{"formula": "SnNbSe₂Te₂", "sg": "No. 10", "case": "on the lattice of NbPtSe2Te2", "xc": "r²SCAN+rVV10", "D(E) averaged from about 0.2 eV below to about 0.2 eV above E_F [states/eV per atom]": 0.413}
{"formula": "ordered Hf₀.₅Zr₀.₅S₂", "case": "freestanding sheet, +3% uniaxial strain in its plane, at right angles to a shortest lattice vector, other dimensions held", "xc": "optB88-vdW", "electron affinity (EA) [eV]": 5.50}
{"formula": "LiCrO₂ (lithium chromium oxide)", "sg": "No. 12", "xc": "LDA+U", "computed band gap [eV]": 2.61}
{"formula": "LaFe4Si2", "sg": "Pnnm", "xc": "GGA-PBE", "net magnetization [μ_B/atom]": 1.01}
{"formula": "AgNa₃O", "sg": "No. 221", "case": "-2.4% biaxial strain in the (001) plane", "xc": "GGA-PBEsol", "remark": "without LO-TO splitting", "maximum zone-center phonon frequency (no LO-TO splitting) [cm^-1]": 401}
{"formula": "Cr₂MoSi₆", "sg": "No. 21", "xc": "r²SCAN", "remark": "doubtful: it includes the strain energy of another functional's geometry", "formation energy [eV atom⁻¹]": -0.27}
{"formula": "AuGaO2", "sg": "P4mm", "xc": "LDA", "remark": "doubtful: it includes the strain energy of another functional's geometry", "formation energy [eV atom⁻¹]": -0.45}
{"formula": "ZnNi3O4", "sg": "R-3m", "case": "+1% biaxial strain in the (0001) plane", "xc": "GGA-PBEsol", "largest single-site spin moment (m_max) [μ_B]": 1.283, "strain energy per atom [meV/atom]": 1.360, "⟨σ_∥⟩ (tension positive) [GPa]": 2.589}
{"formula": "CdHg5S6", "sg": "Pm", "case": "-2.25% biaxial strain in the (001) plane", "xc": "GGA-PBE", "unit-cell parameter a [Å]": 7.157, "lattice parameter b [Å]": 4.137, "lattice parameter c [Å]": 10.56, "density [g cm⁻³]": 6.946, "average nearest-neighbor distance ⟨d_NN⟩ [Å]": 2.560, "shortest center-to-vertex distance in the Hg coordination polyhedron [Å]": 2.563}
{"formula": "ZrHf₂S₆", "sg": "No. 164", "case": "-2.25% biaxial strain in the (0001) plane", "xc": "PBE+D3(BJ)", "atomic volume [Å^3/atom]": 20.8}
{"formula": "InGaZnO₄ (IGZO)", "sg": "No. 160", "case": "+1.5% biaxial strain in the (0001) plane", "xc": "GGA-PBE", "strain energy per atom [meV/atom]": 3.996, "⟨σ_∥⟩ (tension positive) [GPa]": 3.433}
{"formula": "VWO₄", "sg": "No. 65", "case": "spins ferromagnetic", "xc": "GGA-PBE", "net magnetization [μ_B/atom]": 0.36}
{"formula": "SrNb2C2", "sg": "P2/m", "xc": "GGA-PBEsol", "D(E) averaged from about 0.2 eV below to about 0.2 eV above E_F [states/eV per atom]": 0.579}
{"formula": "SnGaSrH", "sg": "No. 156", "experimental value": "a = 4.483, c = 5.191 Å (diffraction)", "xc": "GGA-PBE", "unit-cell parameter a [Å]": 4.488, "lattice parameter c [Å]": 5.181, "density [g cm⁻³]": 5.091}
{"formula": "BiSbTe₄", "sg": "No. 31", "xc": "LDA", "D(E) averaged from about 0.4 eV below to about 0.4 eV above E_F [states/eV per atom]": 0.693}
{"formula": "SnSi₅", "sg": "No. 156", "case": "-0.5% biaxial strain in the (0001) plane", "xc": "GFN1-xTB (tight binding)", "atomic volume [Å^3/atom]": 23.2}
{"formula": "KNbO₃ (potassium niobate)", "sg": "No. 38", "case": "started as Pm", "experimental value": "volume = 12.94 Å³/atom (diffraction)", "xc": "GGA-PBEsol", "atomic volume [Å^3/atom]": 12.8}
{"formula": "ordered NiGe₀.₅Si₀.₅", "sg": "No. 26", "case": "+3% biaxial strain in the (001) plane", "xc": "PBE+rVV10L", "atomic volume [Å^3/atom]": 13.3}
{"formula": "BiY₃O₄Se₂", "sg": "No. 38", "case": "-1% biaxial strain in the (010) plane", "xc": "r²SCAN", "m_e* [m_e]": 0.91}
{"formula": "HfZrPb₂O₆", "sg": "No. 160", "xc": "r²SCAN", "hole effective mass m_h* harmonically averaged over directions [m_e]": 0.850}
{"formula": "NbTaMgO₆", "sg": "No. 113", "case": "-1.5% biaxial strain in the (100) plane", "xc": "GGA-PBEsol", "m_e* [m_e]": 1.57}
{"formula": "CsAu3S2", "sg": "P-3m1", "xc": "GGA-PBEsol", "formation energy [eV atom⁻¹]": -0.46}
{"formula": "3R-CaSi2", "sg": "R-3m", "case": "+2.4% biaxial strain in the (0001) plane, other dimensions held", "xc": "PW91", "D(E) averaged from about 0.2 eV below to about 0.2 eV above E_F [states/eV per atom]": 0.235, "mean magnitude of the group velocity on the Fermi surface [10⁵ m/s]": 4.105}
{"formula": "Ba2AsNbO6", "sg": "P4/mmm", "xc": "MACE-MPA-0 (machine-learned potential)", "remark": "without LO-TO splitting", "maximum zone-center phonon frequency (no LO-TO splitting) [cm^-1]": 608}
{"formula": "Nb₂TaPO₁₀", "sg": "No. 6", "xc": "HSE", "computed direct band gap [eV]": 2.999}
{"formula": "CuAg₂Co₅", "sg": "No. 156", "case": "-0.75% biaxial strain in the (0001) plane", "xc": "GGA-PBEsol", "D(E) averaged from about 0.2 eV below to about 0.2 eV above E_F [states/eV per atom]": 0.817, "spin polarization around the Fermi energy [%]": -59.86, "largest single-site spin moment (m_max) [μ_B]": 1.647, "strain energy per atom [meV/atom]": 1.829, "⟨σ_∥⟩ (tension positive) [GPa]": -3.151}
{"formula": "HfZrS2Se2", "case": "sheet", "xc": "WC", "computed direct band gap [eV]": 0.649}
{"formula": "CuAg₂Sb", "sg": "No. 31", "xc": "r²SCAN", "density [g cm⁻³]": 9.250, "average nearest-neighbor distance ⟨d_NN⟩ [Å]": 2.810, "unit-cell parameter a [Å]": 4.580, "lattice parameter b [Å]": 5.261, "lattice parameter c [Å]": 5.976, "mean Sb-site bond distance (CN = 12) [Å]": 2.963}
{"formula": "Zr₂GeO₆", "sg": "No. 164", "xc": "GGA-PBE", "hole effective mass m_h* harmonically averaged over directions [m_e]": 1.009}
{"formula": "AlGa₅P₅As", "sg": "No. 8", "case": "-0.5% biaxial strain in the (001) plane", "xc": "GFN1-xTB (tight binding)", "strain energy per atom [meV/atom]": 0.392, "⟨σ_∥⟩ (tension positive) [GPa]": -0.529}
{"formula": "WMo3S3Se5", "sg": "P3m1", "case": "+3% biaxial strain in the (0001) plane", "xc": "PET-MAD-S 1.6+D3(BJ) (machine-learned potential)", "atomic volume [Å^3/atom]": 20.5}
{"formula": "CdMgHF₃", "sg": "No. 63", "case": "at 6 GPa", "xc": "GGA-PBEsol", "unit-cell parameter a [Å]": 6.813, "lattice parameter b [Å]": 6.283, "lattice parameter c [Å]": 6.519, "density [g cm⁻³]": 4.635, "average nearest-neighbor distance ⟨d_NN⟩ [Å]": 1.864, "shortest center-to-vertex distance in the H coordination polyhedron [Å]": 1.740}